First-principles data

Compound; Symmetry; System; Method; Volume per atom [Å^3/atom]; measured
tetrataenite (FeNi); -; (001)-plane biaxial strain: +0.5%; EAM (force field); 10.3; unstrained FeNi (P4/mmm): volume 11.49 Å³/atom (diffraction)
ordered Ge₀.₂₅Si₀.₇₅O₂; C2, No. 5; (001)-plane biaxial strain: -1.5%; DFT (PBE); 14.9; -